Calculated properties

Experiment gives In0.2Al0.8N (alloy, P63mc) a band gap of 4.24 eV (film, along c, 300 K, spectroscopic ellipsometry).
Q: What does PBEsol0 give for orthorhombic ordered In₀.₂Al₀.₈N in Imm2?
A: The calculated band gap is 4.10 eV.

Task: estimate the r2SCAN result for orthorhombic ordered Ga₀.₇₅Al₀.₂₅As₀.₂₅Sb₀.₇₅ in Pmm2 ((100)-plane biaxial strain: +1.2%).
Answer: longest distance from Ga to its first shell of neighbours 2.698 Å and strain normal to the (100) plane -0.593 %

Task: estimate the LDA result for tetragonal HfCo₂Au in P4/mmm.
Answer: net moment 0.20 μB/atom

Q: What does PET-OMAD-S+D3(BJ) (machine-learned potential) give for W4S3Se5 in P3m1 (-2.4% biaxial strain in the (0001) plane) (remark: without LO-TO splitting)?
A: The top optical phonon is 430 cm-1.

Q: What does PET-MAD-S 1.6 (machine-learned potential) give for rhombohedral ordered SnSe₀.₈Te₀.₂ in R3̄m (fixed Pb₅Se₄Te cell) (remark: without LO-TO splitting)?
A: The top optical phonon is 155 cm-1.

Q: What does PBEsol give for cubic ordered Mg₀.₇₅Cd₀.₂₅S in P4̄3m (-0.75% strain applied along the [001] axis)?
A: The volume is 23.0 Å³/atom.

Task: estimate the evGW0@r2SCAN result for monoclinic YScAl₂N₄ in P2/m ((001)-plane biaxial strain: +3.6%) (remark: doubtful: the result may have an error that comes from the set-up or the analysis).
Answer: calculated band gap 1.77 eV

When GeSe (Pnma) is measured, the smallest direct gap is 1.15 eV (single crystal, room-temperature absorption).
Q: What does B3PW91 give for rhombohedral GeSe in R3̄m?
A: The calculated smallest direct gap is 0.780 eV.

Measurements on AgAlSe2 (I-42d) find a volume of 23.83 Å³/atom (diffraction).
Task: estimate the PBEsol result for hexagonal AgAlSe₂ in P6₃/mmc.
Answer: volume 22.8 Å³/atom

Q: What does LDA give for orthorhombic Zr₂PtCuAl₄ in Amm2 (remark: doubtful: it includes the strain energy of another functional's geometry)?
A: The energy of formation is -0.66 eV/atom.

Q: What does HSE06 give for LaYAuZn in F-43m?
A: The energy of formation is -0.57 eV/atom.

Task: estimate the PBEsol result for rhombohedral BeCd₄S₄Se in R3m.
Answer: lowest optical phonon at the zone centre (negative if imaginary) 25.44 cm⁻¹

Task: estimate the r2SCAN result for monoclinic SnHfSi₂O₈ in C2/m.
Answer: density 6.663 g/cm³, mean distance to the nearest neighbour 1.837 Å, lattice constant a 9.033 Å, lattice constant b 5.882 Å, lattice constant c 4.516 Å and β of the conventional cell 91.34 °

Task: estimate the PBEsol result for tetragonal Zr₂SiSb₃ in P4̄m2.
Answer: lowest optical phonon at the zone centre (negative if imaginary) 79.65 cm⁻¹, resistivity from phonons at 300 K (in the basal plane) 18.72 μΩ cm, resistivity from phonons at 300 K (along c) 95.10 μΩ cm, electron-phonon coupling constant λ 0.261 and electrons' mean free path at 300 K 11.09 nm

Q: What does MACE-MPA-0 (machine-learned potential) give for triclinic CsRbHOCl in P1 ((001)-plane biaxial strain: -0.75%) (remark: without LO-TO splitting)?
A: The top optical phonon is 3684 cm-1.

Q: What does r2SCAN+SOC give for orthorhombic NiAu₂CuSn₂ in Immm (+2.25% axial strain along [001] at fixed cross-section)?
A: The calculated band gap is 0.00 eV.

Task: estimate the r2SCAN result for hexagonal Li3P in P63/mmc.
Answer: energy of formation -0.82 eV/atom

Experimentally, CdSe (P63mc) has a density of 5.6738 g/cm³ (wurtzite, 298 K, X-ray density) and a = 4.3, c = 7.01 Å (wurtzite, 300 K).
Task: estimate the r2SCAN result for hexagonal CdSe.
Answer: density 5.504 g/cm³, mean distance to the nearest neighbour 2.655 Å, lattice constant a 4.340 Å, lattice constant c 7.079 Å and mean distance from Se to its 4 nearest neighbours 2.657 Å

Task: estimate the PET-OMat-S (machine-learned potential) result for cubic HgLaScCd in F4̄3m.
Answer: shear modulus (Hill average) 12.05 GPa, Young's modulus (Hill average) 33.63 GPa, elastic constant C11 63.72 GPa, elastic constant C12 48.35 GPa, elastic constant C44 16.30 GPa and Poisson's ratio (Hill average) 0.395

Task: estimate the LAK result for hexagonal ScPtSn in P6₃mc (remark: doubtful).
Answer: density of states within about 0.2 eV of the Fermi level 0.622 states/eV per atom

Q: What does HSE06 give for tetragonal Pd₂PtSn in P4/mmm?
A: The volume is 16.0 Å³/atom.

Task: estimate the PET-OMAD-S (machine-learned potential) result for rhombohedral PbGe₈C in R3m.
Answer: lowest optical phonon at the zone centre (negative if imaginary) 18.06 cm⁻¹

Q: What does LDA give for half-Heusler TaPtGa?
A: The mean electron mass is 0.18 m_e.

Q: What does r2SCAN give for monoclinic AlInSiS in Cc?
A: The energy of formation is -0.38 eV/atom.

Task: estimate the PBEsol result for orthorhombic AuAg in Pmmn.
Answer: phonon-limited resistivity at 300 K 3.1 μΩ cm

Task: estimate the r2SCAN result for W2Ta2C3 in C2/m.
Answer: density 15.48 g/cm³, mean distance to the nearest neighbour 2.136 Å, lattice constant a 10.31 Å, lattice constant b 3.074 Å, lattice constant c 5.264 Å and β of the conventional cell 100.1 °

Q: What does HSE06 give for cubic NiZrF₆ in Fm3̄m ((001)-plane biaxial strain: +1.5%, cell clamped out of plane)?
A: The lowest optical phonon at the zone centre (negative if imaginary) is 55.41 cm⁻¹.

Task: estimate the LAK result for trigonal Ge₂In₂Te₅ in P3̄m1 (remark: doubtful: it includes the strain energy of another functional's geometry).
Answer: energy of formation -0.14 eV/atom

Task: estimate the PBEsol result for trigonal BaYPd₂Ga₂ in P3̄m1.
Answer: volume 22.6 Å³/atom

Q: What does r2SCAN+D3(BJ) give for As2SSe2 in R-3m (remark: without LO-TO splitting)?
A: The top optical phonon is 270 cm-1.

In the lab, unstrained AgGaS2 (I-42d) shows a volume of 21.15 Å³/atom (diffraction).
Task: estimate the MACE-MPA-0 (machine-learned potential) result for tetragonal AgGaS₂ ((001)-plane biaxial strain: -1.5%).
Answer: volume 22.0 Å³/atom

Q: What does MACE-MPA-0 (machine-learned potential) give for monoclinic Pb₃Sn₂CdTe₆ in C2/m?
A: The energy of formation is -0.37 eV/atom.